SrCaSn (space group P-62m) | r²SCAN | cell parameter a 8.485 Å | lattice constant c 5.080 Å | volumetric mass density 3.876 g/cm3 | avg. NN distance rNN 3.350 Å | average bond length from Sn to its 9 closest atoms 3.449 Å
AtBr2Cl (space group Cmc21) | HSE06+D3(BJ) | V/N 33 A^3/atom
EuCuGa3 (space group I4mm), (100) surface, 6.3 Å film | GGA-PBEsol (remark: not the ground state) | avg. NN distance rNN 2.568 Å | distance between the top and bottom atomic planes of the slab 4.423 Å | minimum interatomic distance 2.358 Å
RhIr2Te6 (100) (space group C2/m), 10.0 Å film | r2SCAN+D3(BJ) | average DOS within approximately ±0.2 eV of the Fermi level 0.455 states/eV per atom
Ti4MoC4 (space group I4/m) | r2SCAN+SOC (remark: doubtful: it includes the strain energy of another functional's geometry) | formation enthalpy -0.9 eV atom⁻¹
LaPdGa2Si (100) (space group Imm2), 4.2 Å film | r²SCAN | avg. NN distance rNN 2.572 Å | distance between the top and bottom atomic planes of the slab 2.312 Å | minimum interatomic distance 2.403 Å
Ca2GaGeAs (010) (space group P2_1/m), 8.3 Å film | TM | conduction band minimum below the vacuum level 3.6 eV
Al5Ge (space group Cmmm), neutral boron in an interstitial position (B_{i}), 36-atom cell, Ge-rich | HSE06 (remark: doubtful: it includes the strain energy of another functional's geometry) | formation energy E_f 1.0 eV
Ta3Nb5N12 (space group Pm) | HSE06 (remark: doubtful: it includes the strain energy of another functional's geometry) | mixing enthalpy with respect to Pnma Ta2N3 and Pnma Nb2N3 -5.061 meV/atom
Ag3In5 (space group Pmm2) | GGA-PBEsol | average DOS within approximately ±0.4 eV of the Fermi level 0.379 states/eV per atom
KInSbH (11-20) (space group R3m), 9.1 Å film | LDA (remark: doubtful: it includes the strain energy of another functional's geometry) | specific surface energy 0.4 J m-2
Ca2Rh (space group Fm-3m) | GGA-PBEsol | average DOS within approximately ±0.2 eV of the Fermi level 0.803 states/eV per atom | average vF 3.814 10⁵ m/s
CaLa2Ag6 (space group P6/mmm), (10-10) surface, 21.4 Å film | vdW-DF-cx | vacuum work function 3.1 eV
BaFeCoP2 (100) (space group I-4m2), 7.4 Å film | GGA-PBEsol | vacuum work function 4.0 eV
CoZnO2 (space group Pc), neutral antisite zinc on the cobalt sublattice (Zn_{Co}), 32-atom cell | GGA-PBEsol | average DOS within approximately ±0.4 eV of the Fermi level 0.422 states/eV per atom | spin polarization near EF -10.10 % | total magnetic moment per cell 3.018 μB | largest local spin magnetic moment μ_spin 2.235 μB
SiC (space group R3m), 2D slab, 1 layer | r2SCAN+rVV10 | conduction band minimum below the vacuum level 2.3 eV; vs expt.: SiC (α (hexagonal), P63mc): electron affinity = 3.3 eV
hexagonal FeGe (space group P6/mmm) | r²SCAN | average DOS within approximately ±0.4 eV of the Fermi level 0.541 states/eV per atom | spin polarization near EF -7.35 % | largest local spin magnetic moment μ_spin 2.401 μB; vs expt.: ordered moment = 1.5 μB (B35-type hexagonal kagome (CoSn type), single crystal, for Fe, neutron scattering)
ScIn3S6 (space group P2_1/m), tin atom occupying a scandium lattice site (Sn_{Sc}), 1 in 4 | GGA-PBEsol | substitutional energy 4.1 eV
VIr2Zn (110) (space group P4/mmm), 9.9 Å film | rev-vdW-DF2 (remark: doubtful: it includes the strain energy of another functional's geometry) | specific surface energy 2.6 J m-2
MgSc2Zn (space group P4mm), (110) surface, 11.1 Å film | PET-OMAD-S (machine-learned potential) | specific surface energy 1.1 J m-2
NiAgAl3 (space group P3m1), neutral Ag vacancy, 45-atom cell, from the pure elements | GGA-PBEsol | formation energy E_f 0.6 eV
Ta11TiSn2Pb2 (space group C2) | SevenNet-0 (machine-learned potential) | K0 174 GPa
Co2Ag (10-11) (space group P-3m1), 4.5 Å film | GGA-PBEsol | calculated band-gap energy 0.0 eV
BaAu2Sn2 (space group P4/nmm), (100) surface, 4.8 Å film | LDA (remark: doubtful: it includes the strain energy of another functional's geometry) | specific surface energy 0.9 J m-2
CoO8Cl2 (space group R-3), 2D slab, 2 layers | HSE06 | conduction band minimum below the vacuum level 4.4 eV
Mg3ZnO4 (100) (space group Imm2), 8.7 Å film | HISS | ionization potential 6.6 eV
Zn7S4Se3 (space group Cm), aluminum atom occupying a zinc lattice site (Al_{Zn}) (site 4 of 7), 1 in 14 | GGA-PBEsol | calculated largest eigenvalue gap in the neighborhood of the Fermi level 1.590 eV | calculated electronic gap between occupied and empty levels 0.000 eV
wurtzite BP (space group P63mc), Au substituting for B, 1 in 36 | PET-MAD-S 1.6 (machine-learned potential) | substitutional energy 4.4 eV
TiRu4Al3 (space group I4/mmm), neutral aluminum vacancy defect (v_{Al}) (site 1 of 2), 32-atom cell | HSE06 | average DOS within approximately ±0.4 eV of the Fermi level 0.616 states/eV per atom
Ba2NbN3 (space group C2/c), neutral nitrogen vacancy defect (v_{N}) (site 2 of 4), 24-atom cell, from the pure elements | MACE-MPA-0 (machine-learned potential) | formation energy E_f 3.1 eV
TaTe2Se2 (space group Pma2) | MACE-MPA-0 (machine-learned potential) | K0 35 GPa
NpCl3 (0001) (space group P6_3/m), 4.2 Å film | LDA+U+SOC | ionization potential 6.4 eV